First-principles data

We ran hybrid DFT (HSE06) on Sr2K2NiO2Se2 (I4/mmm, #139) and found that its maximum spin magnetic moment on a single atom is 1.751 μ_B.
We ran DFT (PBEsol) on Ta5V (P2/m, #10) and found that its length of lattice vector a is 4.584 Å, its b is 3.231 Å, its c-axis lattice parameter is 7.210 Å, its mass per unit volume is 15.64 g/cm3, its average distance from each atom to its closest neighbor is 2.758 Å and its average distance d_avg from V to the 8 nearest atoms is 2.763 Å.
When LuAu2AgGa2 (P-3m1) is calculated with hybrid DFT (HSE06) (remark: doubtful: it includes the strain energy of another functional's geometry), the enthalpy of formation is -0.5 eV atom⁻¹.
We ran hybrid DFT (HSE06) on Ru2CuAl9 (P-3m1, #164) (remark: without LO-TO splitting) and found that its highest phonon wavenumber at q = 0 (without LO–TO splitting) is 424 cm⁻¹.
We ran DFT (r2SCAN) on SrMn2NAs (Cmcm, #63) (remark: without LO-TO splitting) and found that its highest phonon wavenumber at q = 0 (without LO–TO splitting) is 709 cm⁻¹.
When PtAuCuIn (F222) is calculated with HISS, the calculated band gap is 0.0 eV.
We ran SevenNet-0 (machine-learned potential) on Ba2Ca2As2O (I4/mmm, #139) and found that its volume is 27 Å³ per atom.
When ZrNbAlC (P-3m1) is calculated with MACE-MPA-0 (machine-learned potential) (remark: without LO-TO splitting), the highest phonon wavenumber at q = 0 (without LO–TO splitting) is 522 cm⁻¹.
When AgAl3Bi2Te2 (P-4m2) is calculated with MGGAC, the average electron effective mass is 0.13 m₀.
When ZnInAsSe (R3m, #160) is calculated with hybrid DFT (HSE06), the calculated band gap is 1.0 eV.
We ran DFT (PBEsol) on MgNdPtGe2 (I-4m2, #119) and found that its net spin moment is 0.7 Bohr magnetons per atom.
When B2 iron monosilicide (+2% (110) biaxial strain) is calculated with TM, the calculated band gap is 0.0 eV. When unstrained FeSi (cubic B20, P213) is measured, the band gap is 0.07 eV (single crystal, infrared reflectivity).
We ran hybrid DFT (HSE06) on BaPb3S4 (Cmmm, #65) and found that its calculated minimum direct energy gap is 1.364 eV.
When Mn2AlB2 MAB phase (Cmmm) (+1% uniaxial strain along [100]) is calculated with PET-OMat-S (machine-learned potential) (remark: without LO-TO splitting), the highest phonon wavenumber at q = 0 (without LO–TO splitting) is 883 cm⁻¹.
We ran r2SCAN+D3(BJ) on lanthanum scandate (P-6m2, #187) (remark: without LO-TO splitting) and found that its highest phonon wavenumber at q = 0 (without LO–TO splitting) is 662 cm⁻¹.
When TaNbPt2Au8 (C2/m, #12) is calculated with r2SCAN+SOC, the density of states within about 0.4 eV of the Fermi energy is 0.632 states/eV per atom.
We ran DFT-LDA on VFeRhPt (Pmmm, #47) (remark: doubtful) and found that its calculated band gap is 0.0 eV.
We ran DFT-LDA on tetradymite-type Bi2Te2Se (R-3m) (+3% uniaxial strain along [1-100], other dimensions held) and found that its lowest zone-center optical phonon frequency (negative if imaginary) is 38.77 cm⁻¹.
When pyrite-type ruthenium ditelluride (at 1 GPa) is calculated with LAK, the calculated minimum direct energy gap is 0.750 eV.
We ran HISS+SOC on K2GaInO4 (P2/m) and found that its calculated minimum direct energy gap is 5.322 eV.
When RbNaTeCl6 (P312, #149) is calculated with DFT (r2SCAN) (remark: without LO-TO splitting), the highest phonon wavenumber at q = 0 (without LO–TO splitting) is 278 cm⁻¹.
We ran HSE06+BSE on Ba2TiSnO6 (Fm-3m, #225) and found that its electron–hole binding energy of the lowest direct excitonic state is 0.987 eV and its n_BSE(589 nm) is 2.263.
We ran DFT (PBEsol) on CsKNaSb (P-3m1, #164) (-4.5% uniaxial deformation along [11-20], cell otherwise fixed) and found that its lowest zone-center optical phonon frequency (negative if imaginary) is 36.75 cm⁻¹.
When BaSr2Ti3O9 (P4/mmm, #123) (lattice parameters set to BaSr2Hf3O9 values) is calculated with hybrid DFT (HSE06), the average distance from each atom to its closest neighbor is 2.218 Å and the mean distance d_avg of the 6 nearest atoms from the Ti site is 2.069 Å.